| crystal | space group | system | method | result | experimental value |
|---|---|---|---|---|---|
| CaSrCrBiSe6 | F-43m | - | WC | DOS near EF (about ±0.2 eV) 0.776 states/eV per atom; spin polarisation near the Fermi level 40.46 %; maximum local spin moment 2.599 Bohr magnetons | - |
| C15 Fe2Lu | - | FM | GGA-PBE | DOS near EF (about ±0.2 eV) 0.923 states/eV per atom; spin polarisation near the Fermi level 8.45 %; maximum local spin moment 1.823 Bohr magnetons | Fe2Lu (Fd-3m): ordered moment = 1.69 μB (polycrystal, for Fe, 4.2 K, 57Fe spin-echo NMR) |
| In2Te3 | - | sheet | GGA-PBE | DOS near EF (about ±0.2 eV) 0.385 states/eV per atom; mean in-plane stiffness (2D Young's modulus) 48.34 N/m | - |
| TaRu3 intermetallic | Pm-3m | - | PBE+SOC | DOS near EF (about ±0.2 eV) 1.096 states/eV per atom; mean magnitude of the group velocity on the Fermi surface 4.835 10⁵ m/s | - |
| MgCu2-type V2Zr | - | +2.4% (001) biaxial strain, out-of-plane dimension fixed | GGA-PBEsol | DOS near EF (about ±0.2 eV) 2.126 states/eV per atom; E(ε) − E(0) 17.62 meV/atom; average in-plane stress (tensile positive) 6.656 GPa | - |
| CrMoC2 | R-3m | -1% biaxial strain in the (0001) plane | DFT-LDA | DOS near EF (about ±0.2 eV) 0.544 states/eV per atom; mean magnitude of the group velocity on the Fermi surface 3.551 10⁵ m/s; spin polarisation near the Fermi level 35.54 %; maximum local spin moment 1.898 Bohr magnetons | - |
| beta-iron monoboride | Pnma | - | revTPSS | DOS near EF (about ±0.2 eV) 0.786 states/eV per atom; spin polarisation near the Fermi level -57.82 %; maximum local spin moment 1.329 Bohr magnetons | ordered moment = 1.1 μB (for Fe, 4 K, magnetisation) |
| AuSn4 | Ccce | on the lattice of PdSn4 | r²SCAN | DOS near EF (about ±0.2 eV) 0.386 states/eV per atom | - |